With r2SCAN+rVV10, we obtain for S in R-3 a bulk modulus of 14 GPa. In experiments on S (orthorhombic, Fddd), the bulk modulus is 7.7 GPa. With HSE06, we obtain for LiOH·H2O in C2/m, No. 12 a calculated least direct gap of 6.76 eV. Calculations on C11H15BF2 in P-1, No. 2 with HSE06+D3 yield a volume of 8.6 Å³ per atom. With r2SCAN, we obtain for the (31-1) facet of Hf2Ta2C3 in C2/m, No. 12 a work function of 3.80 eV. With PBEsol, we obtain for Ga2GeSe in I-42d an energy of formation of -0.27 eV per atom. With PBEsol+U, we obtain for FeTi2O5 in Cmcm a static permittivity of 27.0. With r2SCAN, we obtain for the (102) facet of HfCuGeAs in P4/nmm, No. 129 a work function of 4.17 eV. Calculations on CuC6N2H16Br4 in P-1, No. 2 with r2SCAN+rVV10 yield a volume of 11.4 Å³ per atom. Measurements on it find a volume of 11.95 Å³/atom (293 K, diffraction). Calculations on ZrNb3C4 in R-3m, No. 166 with r2SCAN yield a ratio of the density of states at the Fermi level to its mean on the fuller side of 0.823 and a mean density of states on the fuller side of 0.41 per eV per atom. With r2SCAN, we obtain for B2 ZrRu a volume of 17.3 Å³ per atom. Measurements on it find a volume of 17.16 Å³/atom (diffraction). With r2SCAN, we obtain for the (0001) surface of Y3RuO6 in R-3 an ionization potential of 4.05 eV. Calculations on ordered Mg0.5Zn0.5S in Pna2_1, No. 33 with r2SCAN yield a shear modulus of 26 GPa and a Young's modulus of 70 GPa.